Na$_{3}$AlF$_{6}$ [P2$_{1}$/c, No. 14] by DFT-PBE -> calculated E$_{g}$ (direct) 6.75 eV
A15 Nb$_{3}$Al [Pm$\bar{3}$n, No. 223] by vdW-DF-cx -> magnetic moment 0.00 Bohr magnetons per atom
chalcopyrite ZnGeAs$_{2}$ by B3LYP -> volume 23.8 A^3/atom [expt.: volume 22.40 Å³/atom (diffraction)]
wolframite-type MgWO$_{4}$ [P2/c, No. 13] by rev-vdW-DF2 -> polycrystalline shear modulus G 65.3 GPa, isotropic Young's modulus 170 GPa, orientation-averaged Poisson's ratio 0.300, C$_{11}$ 216 GPa, C$_{12}$ 97.8 GPa, C$_{13}$ 98.0 GPa
CdCl$_{2}$ [R$\bar{3}$m, No. 166] by r2SCAN+D3 -> volume 24.8 A^3/atom [expt.: volume 24.94 Å³/atom (diffraction)]
Eu$_{2}$W$_{3}$O$_{12}$ [C2/c, No. 15] by r2SCAN0 -> lattice parameter a 7.657 angstrom, unit cell dimension b 11.385 angstrom, unit-cell edge length c 11.414 angstrom, β angle 109.29 degrees
T′-Nd$_{2}$CuO$_{4}$ by r2SCAN+D3 -> lattice parameter a 3.938 angstrom, unit-cell edge length c 12.214 angstrom [expt.: a = 3.941, c = 12.163 Å (Nd2CuO4 type (T'))]
RbCoF$_{3}$ [Pm$\bar{3}$m, No. 221] by DFT (r2SCAN) (remark: without LO-TO splitting) -> highest optical phonon frequency at Γ 384 cm^-1 [expt.: highest zone-centre phonon 372.6 cm⁻¹ (infrared reflectivity fit)]
β-NaFeO2-type ZnGeN$_{2}$ by DFT (LDA) -> lattice parameter a 5.395 angstrom, unit cell dimension b 6.340 angstrom, unit-cell edge length c 5.139 angstrom [expt.: a = 5.467, b = 6.446, c = 5.191 Å (powder XRD, on the paper's own axes)]
orthorhombic perovskite NdScO$_{3}$ by revPBE -> enthalpy of formation -3.29 eV atom⁻¹
Na3As-type Na$_{3}$Sb, on the r2SCAN+rVV10 structure by QSGW with the vertex -> calculated E$_{g}$ (direct) 1.62 eV [expt.: band gap 1.1 eV (hexagonal, n-type photocathode)]
As$_{2}$O$_{5}$ [P2$_{1}$2$_{1}$2$_{1}$, No. 19] by BLYP -> calculated E$_{g}$ (direct) 1.15 eV
Fe2MnGa [Fm-3m] by BEEF-vdW -> volume 12.3 A^3/atom
SrO$_{2}$ [I4/mmm, No. 139] by optB86b-vdW -> volume 13.9 A^3/atom [expt.: volume 13.76 Å³/atom (diffraction)]
NH$_{4}$Cl [P$\bar{4}$3m, No. 215] by r2SCANh -> C$_{33}$ 47.5 GPa, C$_{44}$ 13.2 GPa, C$_{66}$ 13.2 GPa
bixbyite-type Tm$_{2}$S$_{3}$, on the r2SCAN structure by PBEsol-1/2 (remark: 4f levels left out) -> calculated E$_{g}$ (direct) 3.72 eV
Pb2VO2(SeO3)2Cl [P21] by revTPSS -> volume 16.0 A^3/atom [expt.: volume 15.75 Å³/atom (293 K, diffraction)]
wurtzite BeO [P63mc] by PBEsol, harmonic, on the crystal relaxed again in that (remark: without LO-TO splitting) -> highest optical phonon frequency at Γ 871 cm^-1 [expt.: highest zone-centre phonon 1097 cm⁻¹ (bromellite, Raman)]
alpha-ThSi2-type LaSi$_{2}$ [I4$_{1}$/amd, No. 141] by optB88-vdW -> volume 22.0 A^3/atom
zinc-blende AlP [F-43m] by revPBE+D3 -> enthalpy of formation -0.53 eV atom⁻¹ [expt.: formation enthalpy -39.8 kcal/mol (298 K)]
Na$_{3}$VB$_{6}$O$_{13}$ [P2$_{1}$2$_{1}$2$_{1}$, No. 19] by r2SCAN+D3 -> enthalpy of formation -2.56 eV atom⁻¹
cubic La$_{2}$O$_{3}$ by RPBE -> calculated VBM–CBM gap 3.71 eV [expt.: La2O3 (C-form, Ia-3): optical gap 5.6 eV (film, onset of strong absorption, UV absorption edge)]
LaRu$_{4}$Sb$_{12}$ [Im$\bar{3}$, No. 204] by vdW-DF3-opt2 -> volume 24.0 A^3/atom
Cs$_{2}$SnI$_{6}$ [Fm$\bar{3}$m, No. 225] by hybrid DFT (HSE06) -> frequency of the highest optical mode at Γ with LO–TO splitting 178 cm^-1